Crystal; Space group; Case; Theory; Remark; Result; experiment
SnNi₃; Pmmn, #59; -; DFT (LDA); -; enthalpy of formation -0.2 eV/atom; SnNi3 (LT, P63/mmc): formation enthalpy = -99.6 kJ/mol (298 K, nominal composition Ni0.74Sn0.26, tin solution calorimetry)
PtAs₂; C2/c, #15; -; MACE-MPA-0 (machine-learned potential); -; enthalpy of formation -0.3 eV/atom; PtAs2 (Pa-3): formation enthalpy = -176 kJ/mol (give or take 0.051, at 298 K, from decomposition pressures by torsion effusion)
ordered NbS₁.₅Te₀.₅; P3m1, #156; -; DFT-r2SCAN; doubtful: it includes the strain energy of another functional's geometry; enthalpy of formation -1.0 eV/atom; -
In2AlGaSSe3; P3m1; 1 + 1 superlattice; PBE+D3(BJ); -; enthalpy of formation -0.5 eV/atom; -
VMoSSeTe2; P3m1; 1 + 1 superlattice; r2SCAN+rVV10; -; net magnetization 0.2 μB/atom; -
chalcopyrite ZnGeAs2; I-42d; -; DFT-r2SCAN; -; "ρ 5.304 g/cc; average nearest-neighbour interatomic distance 2.444 Å; cell parameter a 5.673 Å; unit-cell parameter c 11.20 Å; mean bond length at the As site for 4-fold coordination 2.446 Å"; density = 5.32 g/cm³ (chalcopyrite), a = 5.672, c = 11.153 Å (chalcopyrite, 298 K)
Sc₂InN₃; P3m1, #156; -; HSEsol; -; calculated band gap E_g 2.7 eV; -
BaO₂; Cmcm, #63; -; DFT-PBEsol; -; electron effective mass m* 0.87 m_0; -
ScSbSeTe2; -; sheet; PBE+D3(BJ); -; "cell parameter a 4.064 Å; average nearest-neighbour interatomic distance 2.877 Å; distance between the outermost atomic planes 6.881 Å"; -
ordered GaSe₀.₅S₀.₅; -; atomically thin sheet, two layers, turned 180°, Se over S; DFT-HSE06; -; calculated smallest valence-to-conduction band gap at the same k-point 2.816 eV; -
ordered Ga₀.₅Al₀.₅As₀.₂₅P₀.₅Sb₀.₂₅; Pm, #6; -; PBE+D3(BJ); doubtful: it includes the strain energy of another functional's geometry; enthalpy of formation -0.3 eV/atom; -
SnS₂; -; atomically thin sheet; HSE06+D3(BJ); -; VBM depth below vacuum 7.3 eV; -
TiNbCN; P3m1, #156; -; PET-OMAD-S (machine-learned potential); -; "elastic stiffness coefficient c44 91.38 GPa; Poisson's ratio from the Hill-averaged bulk and shear moduli 0.281; isotropic aggregate V_P 8.062 km s⁻¹; speed of sound (shear waves, polycrystal) 4.447 km s⁻¹; elastic Debye temperature θ_D 681.1 K"; TiNbCN (alloy, Fm-3m): Poisson's ratio = 0.22 (sound velocity)
B2 RbCl; -; -; RPBE; -; calculated band gap E_g 4.8 eV; RbCl (NaCl type, Fm-3m): band gap = 8.2 eV
PtSSe; -; sheet, two layers, parallel, S over Se; PBE+D3(BJ); doubtful; VBM depth below vacuum 5.0 eV; -
MoSeTe; -; sheet, two layers, turned 180°, Te over Mo; DFT (LDA); -; calculated smallest valence-to-conduction band gap at the same k-point 0.765 eV; -